First-principles data

As measured, ZrBaS3 (Pnma) has a band gap of 1.92 eV (single crystal, 295 K, band-to-band photoluminescence). HSE06 hybrid DFT predicts that ZrBaS3 in C2/m has a calculated bandgap of 0.90 eV.
HSE06 hybrid DFT gives lishizhenite (ZnFe2(SO4)4·14H2O) a calculated bandgap of 3.76 eV.
HSE06 hybrid DFT gives CmH2Br in R-3m a calculated bandgap of 2.65 eV.
HSE06 hybrid DFT gives ErPS4 in I4_1/acd (remark: 4f levels left out) a calculated bandgap of 3.19 eV.
r2SCAN meta-GGA predicts that SrPd(PO4)2 in C2/c has a calculated bandgap of 1.30 eV.
HSE06 hybrid DFT gives C2H14N2O6P2 in P21/c a calculated bandgap of 7.90 eV.
HSE06 hybrid DFT gives PdK2P2 in Cmcm a calculated bandgap of 1.78 eV.
GW (G₀W₀@r²SCAN) gives PdSO4 in C2/c a calculated bandgap of 3.41 eV.
HSE06 hybrid DFT predicts that ZrHgRb2Cl6 in R-3 has a calculated bandgap of 3.06 eV.
HSE06 hybrid DFT predicts that AlBe2KF8 in R-3m has a calculated bandgap of 8.99 eV.
HSE06 hybrid DFT predicts that K2ZrI2Cl4 in I4/mmm has a calculated bandgap of 3.64 eV.
HSE06 hybrid DFT predicts that RhGaO3 in R-3 has a calculated bandgap of 3.35 eV.